Computed values

the Ba₃AlO₄F(112) surface (space group No. 140) was studied in r²SCAN, where its specific surface energy equals 0.67 J m⁻².
PbTi₂SnO₆ (lead titanium tin oxide) (space group No. 160) was studied in DD-r2SCANH with spin-orbit coupling, where its theoretical band gap equals 2.93 eV.
Within r²SCAN, LiScPtSi (space group F-43m) is found to have a ρ of 7.75 g/cc, a ΔE vs. competing phases of -19 meV per atom and an E_coh per atom of 4.97 eV per atom.
Within linear response in r2SCAN, YTc₂Si (yttrium technetium silicide) (space group No. 63) (spin-orbit: if heavy) is found to have an electron-phonon coupling parameter λel-ph of 0.40.
Within r²SCAN, SiO₂ (space group No. 43) is found to have an ω_max(Γ) without LO-TO splitting of 1278 1/cm, a strongest IR line intensity at 770–1250 cm⁻¹ normalized to the sum over the entire spectrum of 20 %, a band strength A of the most intense infrared absorption within 770–1250 cm⁻¹ of 519 km/mol per formula unit, a summed intensity of all IR-active modes within 770–1250 cm⁻¹ per unit volume of 55.90 km/mol per Å³ and a position of the strongest infrared absorption line in the range 770 to 1250 cm⁻¹ of 1075 1/cm. Experimentally, SiO2 (rutile (stishovite), P42/mnm) has a highest zone-centre phonon of 967 cm⁻¹ (Raman scattering).
Within r²SCAN, Ti₈C₄Bi (space group No. 12) is found to have a bulk modulus of 151 GPa.
Y2AlSi (space group Amm2) was studied in GGA-PBEsol, where its E_f equals -0.71 eV per atom.
Within r2SCAN+rVV10, the WMo₂Sb₄AsTe₂(100) surface (space group No. 139) is found to have an electron work function of 4.67 eV.
Within r²SCAN, Mg₂AlSiB₄ (space group No. 187) is found to have an E_f of -0.08 eV per atom.
the AuCu3-type ScIn₃(110) surface was studied in r²SCAN, where its specific surface energy equals 0.76 J m⁻².
Within vdW-DF3-opt2, Hf₂AsN₂ (space group No. 166) is found to have a volume of 15.2 Å³ per atom.
In₃Se₄ (indium selenide) (space group No. 164) was studied in r2SCAN+rVV10, where its bulk modulus equals 32 GPa.
Within GGA-PBEsol, V₆ON₅ (space group No. 189) is found to have a bulk modulus of 352 GPa.
Within r2SCAN+U, KTl3Cu4O4 (space group C2) is found to have a volume of 19.2 Å³ per atom.
Within r2SCAN+rVV10, AlSb (aluminum antimonide) (space group No. 113) is found to have a theoretical band gap of 0.91 eV. In the lab, AlSb (F-43m) shows a band gap of 1.6 eV.
The (130) surface of Tl2Ca2O5 (space group Cmc21) was studied in r²SCAN, where its specific surface energy equals 0.67 J m⁻².